First-principles data

Formula & Symmetry & Case & experiment & Method & Remark & Theoretical band gap E_g [eV] \\
\hline
Li2GaRhO4 & P2/m & - & - & DD-r2SCANH & - & 4.3 \\
trigonal Ga5AlP6 & P3m1 & - & - & DFT (PBEsol) & - & 1.3 \\
Tl2PdHgCl6 & C2/m & +4.5% shear strain between [001] and [010] & - & B3PW91 & - & 3.2 \\
Pb6S5Se & P-3m1 & - & - & TASK & - & 1.5 \\
rhombohedral In4GaP2Sb3 & R3m & +2.4% equibiaxial strain in (0001), other strain components zero & - & DFT (PBEsol) & - & 0.0 \\
orthorhombic Sr2HfS4 & Pbam & - & - & DD-RSH-CAM & - & 2.9 \\
TiAuB & P-3m1 & - & - & HISS & - & 0.0 \\
Sc2HfAlC & P4/mmm & - & - & rSCAN & - & 0.0 \\
rhombohedral Si4Ge3Sn & R3m & - & - & DFT (r2SCAN) & doubtful: the gap is so narrow that the bands may be crossed or inverted & 0.0 \\
trigonal Pb3Hg5S6Se2 & P3m1 & - & - & HISS & - & 0.8 \\
cubic Au3NbSe4 & P-43m & - & - & DFT (r2SCAN) & - & 0.7 \\
orthorhombic YScIn2N4 & Pmm2 & - & - & GW (G0W0@HSE06) & - & 2.5 \\
rhombohedral GaSb & R-3m & - & GaSb (zincblende, F-43m): band gap = 0.75 eV (300 K, direct) & hybrid DFT (HSE06) & doubtful & 0.5 \\
monoclinic MgGeP2O8 & C2/m & - & - & hybrid DFT (HSE06) & - & 5.5 \\
LiLa2NbO6 & P21/c & +4.5% shear strain between [001] and [010] & - & WC & - & 3.4 \\
orthorhombic ZnCd3Te4 & Amm2 & - & - & hybrid DFT (HSE06) & - & 1.7 \\
SrIrGe3 & Fmm2 & - & - & hybrid DFT (HSE06) & - & 0.0 \\
monoclinic LiHSe & Cc & - & - & DFT (r2SCAN) & - & 3.3 \\
tetragonal Ag2HgGeSe4 & I-42m & - & - & DFT (r2SCAN) & - & 0.2 \\
Li2CdSnTe4 & I-42m & - & - & HISS & - & 2.0 \\
trigonal PbCdSSe & P3m1 & - & - & hybrid DFT (HSE06) & - & 2.0 \\
cubic Ba4TeO3 & Pm-3m & - & - & revPBE0 & - & 3.5 \\
trigonal AlB7N8 & P3m1 & under biaxial strain of +0.5% in the (0001) plane & - & hybrid DFT (HSE06) & - & 4.8 \\
Mg2SSe & R-3m & at 10 GPa & - & WC & - & 2.1 \\
CuAl2-type FeGe2 & - & under uniaxial strain of -1.6% in the [001] direction & unstrained FeGe2 (I4/mcm): band gap = 0 eV (metallic, no gap) & DFT-LDA & - & 0.0 \\
monoclinic BiSI & P21/m & - & BiSI (Pnma): band gap = 1.51 eV (powder, diffuse reflectance) & DD-RSH-CAM & - & 2.4 \\
tetragonal Sc2Zr2CoNiZn2 & I4mm & at 8 GPa & - & hybrid DFT (HSE06) & - & 0.0 \\
orthorhombic AlInGa2As3Sb & Amm2 & - & - & WC & - & 0.0 \\
monoclinic Sr4Mg2Sb3As & Cm & - & - & WC & - & 1.0 \\
orthorhombic B5N3PAs & Imm2 & +4.5% equibiaxial strain in (100), other strain components zero & - & revTPSS & doubtful: the gap is so narrow that the bands may be crossed or inverted & 0.1 \\
monoclinic SrBiBS4 & C2/m & under biaxial strain of +1.2% in the (100) plane & - & DD-r2SCANH & - & 3.0 \\
monoclinic MgZn2SbAs & C2/m & - & - & AM05 & - & 0.0 \\